Computed values

Q: What does GGA-PBEsol give for KO₃Cl phase II (space group #160)?
A: The electron effective mass m* is 1.19 m0.

Task: estimate the MACE-MPA-0+D3(BJ) (machine-learned potential) result for the (0001) surface of corundum-type In2O3 (space group R-3c) (12.3 Å film).
Answer: γ_surf 1.47 J m⁻²

Task: estimate the HSE06 hybrid DFT result for a 2D form of InTaS₂Se₂ (space group #6) (2 layers).
Answer: calculated minimum vertical band gap 0.630 eV

Q: What does vdW-DF-cx give for S on the Sb site (S(Sb)) (next to 4 Ga) in In₂Ga₂PSb₃ (space group #160) (16.7% S)?
A: The density of states within about 0.4 eV of the Fermi energy is 0.125 states/eV per atom.

Q: What does PBEsol0 give for Zn on the Al site (Zn(Al)) (site 1 of 3) in GaAl₃N₄ (space group #26) (1 in 12)?
A: The calculated largest spacing between adjacent energy levels near the Fermi level is 3.535 eV, the calculated highest occupied to lowest unoccupied eigenvalue gap is 0.000 eV, the total magnetization of the cell is 1 μ_B and the maximum site-projected spin moment is 0.288 μ_B.
As measured, GaAl3N4 (alloy, P63mc) has a band gap of 5.2 eV (film, doped, 295 K, photoluminescence).

Task: estimate the PBE+D4 result for AgAu3As4O12 (space group C2) (remark: doubtful: it includes the strain energy of another functional's geometry).
Answer: excess enthalpy over a mechanical mixture of C2/c AgAsO₃ and C2/c AuAsO₃ 16.13 meV atom⁻¹

Q: What does GGA-PBEsol give for Al on the Zn site (Al(Zn)) in CdZnO₂ (space group #156) (1 in 9)?
A: The calculated highest occupied to lowest unoccupied eigenvalue gap is 0.000 eV.

Task: estimate the r2SCAN+D3(BJ) result for InGaSe₂ (space group #186).
Answer: harmonic mean of the directional hole effective masses 0.219 m0

Task: estimate the DFT-LDA result for the (11-20) surface of TaNbN2 (space group P-6m2) (5.8 Å film).
Answer: γ_surf 3.46 J m⁻²

Q: What does HSE06 hybrid DFT give for a (110) film of ThSiO4 (about 13 Å thick, with Se for the outermost O)?
A: The calculated minimum vertical band gap is 2.659 eV.

Task: estimate the GGA-PBE result for K₈SnPbI₁₂ (space group #10) (remark: doubtful: it includes the strain energy of another functional's geometry).
Answer: excess enthalpy over a mechanical mixture of Pbam K₄PbI₆ and Pbam K₄SnI₆ -0.011 meV atom⁻¹

Task: estimate the PET-MAD-S 1.6 (machine-learned potential) result for MoRuN₂ (space group #58).
Answer: Hill shear modulus 126.1 GPa, Young's modulus (Voigt–Reuss–Hill average) 330.5 GPa, Poisson's ratio ν_H in the Hill approximation 0.310, speed of sound (longitudinal, polycrystalline) 6.957 km s⁻¹, transverse sound velocity v_t of the polycrystalline aggregate 3.647 km s⁻¹ and θ_D from the mean sound velocity 566.5 K

Q: What does GGA-PBEsol give for HfN (space group #186)?
A: The volume per atom is 14.4 Å^3/atom.
In the lab, HfN (Fm-3m) shows a volume of 11.53 Å³/atom (diffraction).

Q: What does DFT-LDA give for a neutral Sb interstitial in Ga2AlAs2Sb (space group P3m1) (24-atom cell, from the pure elements) (remark: doubtful)?
A: The E_form is 3.34 eV.

Task: estimate the PBE+D4 result for a fcc Au(111) slab (7.1 Å film) (remark: doubtful: it includes the strain energy of another functional's geometry).
Answer: γ_surf 1.29 J m⁻²
As measured, Au (Fm-3m) has a mean surface energy of 1.35 J/m² (solid-vapor interface).

Task: estimate the HSE06@PBE result for a (100) film of Ga2O3 (about 12 Å thick, with Al for the outermost Ga).
Answer: electron affinity (EA) 3.75 eV

Task: estimate the r2SCAN meta-GGA result for a (110)-cut slab of CdTe (about 9 Å thick, with Se for the outermost Te).
Answer: VBM depth below vacuum 5.73 eV

Q: What does r2SCAN meta-GGA give for P on the As site (P(As)) in NiAsSe (space group #198) (1 in 8)?
A: The density of states within about 0.4 eV of the Fermi energy is 0.482 states/eV per atom.

Task: estimate the r2SCAN meta-GGA result for a TiNiSi₂(001) slab (space group #59) (4.8 Å film) (remark: doubtful: it includes the strain energy of another functional's geometry).
Answer: γ_surf 1.11 J m⁻²

Task: estimate the GGA-PBEsol result for a neutral Ag-site vacancy (V(Ag)) in LiAgTa₂O₆ (space group #146) (40-atom cell, from the pure elements).
Answer: E_form 0.38 eV

Q: What does MEAM (force field) give for fcc Co?
A: The Hill shear modulus is 88.48 GPa, the Young's modulus (Voigt–Reuss–Hill average) is 230.6 GPa, the c11 is 279.9 GPa, the c12 is 152.3 GPa, the c44 is 110.2 GPa and the Poisson's ratio ν_H in the Hill approximation is 0.303.
Experimentally, it has a Young's modulus of 199.7 GPa (β (fcc), 298 K), a C11 of 225 GPa (298 K), a C12 of 160 GPa (298 K), a C44 of 92 GPa (298 K) and a Poisson's ratio of 0.337 (β (fcc), 298 K). Experimentally, Co (ε, hexagonal, P63/mmc) has a shear modulus of 76 GPa.

Task: estimate the rVV10 result for Hf on the Bi site (Hf(Bi)) in Ge₂BiSbTe₅ (space group #160) (1 in 4).
Answer: energy of substitution -0.78 eV

Q: What does GGA-PBEsol give for a wurtzite AlN(10-10) slab (space group #186) (16.2 Å film)?
A: The electron affinity (EA) is 2.93 eV.
When AlN (P63mc) is measured, the electron affinity is 1.9 eV.

Task: estimate the GGA-PBE result for Ga₃AlP₃Sb (space group #8).
Answer: unit-cell parameter a 6.946 angstrom, b-axis lattice constant 4.017 angstrom, cell parameter along the c axis 13.37 angstrom, density 4.075 g/cm^3, average nearest-neighbor distance 2.415 angstrom and mean P–neighbor distance (4 nearest neighbors) 2.421 angstrom

Q: What does GGA-PBEsol give for a MnNbAs₂(11-20) slab (space group #164) (5.1 Å film)?
A: The work function Φ is 4.57 eV.

Q: What does r2SCAN+D3(BJ) give for Li₂ClF (space group #123)?
A: The calculated minimum vertical band gap is 7.360 eV.

Task: estimate the rSCAN result for a neutral Nb-site vacancy (V(Nb)) in NbWMoSi₆ (space group #107) (36-atom cell).
Answer: density of states within about 0.4 eV of the Fermi energy 0.258 states/eV per atom

Task: estimate the WC result for the (10-10) surface of ZrN (space group P63/mmc) (11.0 Å film).
Answer: work function Φ 2.62 eV
Measurements on ZrN (Fm-3m) find a work function of 3.9 eV.

Task: estimate the PBE+D3(BJ) result for a neutral Se-on-Mo antisite (Se(Mo)) in WMoS₃Se (space group #156) (24-atom cell).
Answer: calculated largest spacing between adjacent energy levels near the Fermi level 0.411 eV and calculated highest occupied to lowest unoccupied eigenvalue gap 0.000 eV

Task: estimate the GGA-PBEsol result for the (11-20) surface of CuPt-ordered In2AsSb (space group R3m) (6.7 Å film).
Answer: VBM depth below vacuum 4.76 eV

Q: What does GGA-PBEsol give for a NbN(110) slab (space group #109) (7.1 Å film)?
A: The VBM depth below vacuum is 2.84 eV.

Q: What does GGA-PBEsol give for GeSn4SiN8 (space group Pm)?
A: The excess enthalpy over a mechanical mixture of Pm GeSi₅N₈ and Pm GeSn₅N₈ is 36.73 meV atom⁻¹.